Computed values

[PBEsol] Sc₂HfO (Cmmm, #65): mean atomic volume = 16.8 Å3/atom
[PBEsol] NaSnIrH₆ (P3m1, #156): mean atomic volume = 10.7 Å3/atom
[r2SCAN] Sr₂PtH₄ (I4/mmm, #139), (001) plane strained biaxially by +1%: mean atomic volume = 14.9 Å3/atom
[r2SCAN] Ti₄IrCu (P4/mmm, #123): mean atomic volume = 15.3 Å3/atom
[SevenNet-l3i5 (machine-learned potential)] VRuCoPt (Pmmm): mean atomic volume = 13.3 Å3/atom
[HISS] Ga₂Al₃PN₄ (R3m, #160): mean atomic volume = 12.2 Å3/atom
[PBEsol+U] LaAuO2 (P63/mmc): mean atomic volume = 19.1 Å3/atom
[GAM] Pb₂AlTaO₆ (Fm-3m, #225), at p = 4.5 GPa: mean atomic volume = 12.3 Å3/atom
[bond-order (force field)] wurtzite gallium arsenide (P6₃mc, #186), (11-20) plane strained biaxially by -1%: mean atomic volume = 22.4 Å3/atom [experiment: unstrained GaAs (F-43m): volume 22.59 Å³/atom (diffraction)]
[PBEsol] calcium hexafluoroplumbate (Fm-3m, #225), at p = 6 GPa: mean atomic volume = 18.3 Å3/atom
[r2SCAN] Nb2W5 (R-3m): mean atomic volume = 16.4 Å3/atom
[HSE06] Mg₂TiCd (P4/mmm, #123) (remark: not the ground state): mean atomic volume = 20.4 Å3/atom
[PET-MAD-S 1.6 (machine-learned potential)] A-type yttrium oxide, (0001) plane strained biaxially by +0.8%: mean atomic volume = 13.7 Å3/atom [experiment: unstrained Y2O3 (Ia-3): volume 14.89 Å³/atom (diffraction)]
[WC] LuScV₂O₈ (I-4, #82): mean atomic volume = 10.7 Å3/atom
[vdW-DF3-opt2] LaYIn₂O₆ (Pmn2₁, #31): mean atomic volume = 13.6 Å3/atom
[optPBE-vdW] PdPtNi₂GeSi (P4mm, #99): mean atomic volume = 13.6 Å3/atom